{"compound": "Li₂PSe₃", "space_group": "P3̄1m", "method": "PBE", "net magnetic moment [μB per atom]": 0.00}
{"compound": "In₅Ni₈Ti₃", "space_group": "Pm3̄m", "method": "r²SCAN", "shear modulus [GPa]": 56.4, "Young's modulus [GPa]": 151}
{"compound": "ZrMgCu₂O₄", "space_group": "C2/m", "method": "r2SCANh", "calculated band gap [eV]": 2.93}
{"compound": "Al₄CO₄", "space_group": "Cmc2₁", "method": "r²SCAN", "volume [Å³ per atom]": 12.4, "lab value": "volume = 12.46 Å³/atom (diffraction)"}
{"compound": "Ag₂TlKS₂", "space_group": "Pm", "method": "HSE06", "calculated least direct gap [eV]": 2.03}
{"compound": "FeCo₃Cs₄O₈", "space_group": "Cm", "method": "r2SCAN+U", "formation energy [eV per atom]": -1.49}
{"compound": "MgAc₂Sb₄", "space_group": "I4̄m2", "method": "r2SCAN+rVV10", "formation energy [eV per atom]": -0.96}
{"compound": "AlAuCu₂", "space_group": "P4/nmm", "method": "r²SCAN", "net magnetic moment [μB per atom]": 0.00}
{"compound": "AlGaN₂", "space_group": "P3m1", "method": "HSE06", "calculated least direct gap [eV]": 4.21}
{"compound": "rock-salt CrN", "space_group": "Fm3̄m", "system": "ISPIN = 1", "method": "PBE", "calculated band gap [eV]": 0.00}
{"compound": "InBiCs₂Br₆", "space_group": "P2₁/c", "method": "HSEsol", "calculated band gap [eV]": 1.66}
{"compound": "AlAsO4", "space_group": "I-4", "method": "HSE06", "calculated least direct gap [eV]": 6.61}
{"compound": "Co₂ScB₂", "space_group": "I4/mmm", "method": "r²SCAN", "calculated band gap [eV]": 0.00}
{"compound": "Mn₂Ta₃SiC", "space_group": "Fd3̄m", "method": "r²SCAN", "remark": "the magnetic order is undecided", "largest atomic moment [μB]": 2.18, "magnetisation [T]": 0.35, "size of the spin polarisation at Fermi level [%]": 58}
{"compound": "Co₆Fe₄ZrLi", "space_group": "P4/mmm", "method": "PBE", "net magnetic moment [μB per atom]": 1.58}
{"compound": "Co₂MnScSi₂", "space_group": "P2₁/m", "method": "r²SCAN", "largest atomic moment [μB]": 3.58, "magnetisation [T]": 0.00, "size of the spin polarisation at Fermi level [%]": 0.0, "lead of parallel spins over the best other order [meV per magnetic atom]": -15.6}